Computed values

cubic cesium tin iodide | DFT (r2SCAN) | crystallographic density Dx 4.36 g cm⁻³ | energy relative to competing phases 14 meV per atom | crystal binding energy relative to isolated atoms 2.60 eV atom⁻¹
Pb₂Fe₃O₆Cl [No. 2] | r2SCAN+U | computed smallest direct band-gap energy Eg,dir 2.44 eV
Li₂ReCl₆ [No. 12] | r2SCAN+rVV10 | computed VBM–CBM gap 0.51 eV
AuOCl (gold oxychloride) [No. 148] | hybrid DFT (HSE06) | computed smallest direct band-gap energy Eg,dir 2.55 eV
VO (vanadium monoxide) [No. 160] | r2SCAN+U | volume per atom 10.2 Å^3/atom [experimental value: VO (Fm-3m): volume = 8.74 Å³/atom (diffraction)]
BaMn₂O₄ [No. 14] | r2SCAN+U+rVV10 | crystallographic density Dx 5.26 g cm⁻³ | energy relative to competing phases 14 meV per atom
BiNiReO₆ [No. 4] | DFT (r2SCAN) | magnetic moment per atom 0.00 μB/atom
Zn₃PBr₃ [No. 6] | r2SCAN+rVV10 | volume per atom 25.5 Å^3/atom
Ba₂CdWO₆ [No. 87] | hybrid DFT (HSE06) | computed VBM–CBM gap 4.63 eV
BaMn₂O₃ [No. 71] | PBEsol+DMFT at 600 K, paramagnetic | largest unscreened (instantaneous) local moment along one axis within DMFT 4.83 μB | maximum single-axis long-lived local moment of the paramagnetic phase from DMFT 4.8 μB | Eg (DMFT, paramagnetic) 2.7 eV
TaW₃SiP [No. 5] | DFT (r2SCAN) | volume per atom 14.5 Å^3/atom
Ra2LaTaO6 [P-3m1] | r2SCANh | enthalpy of formation -3.09 eV atom⁻¹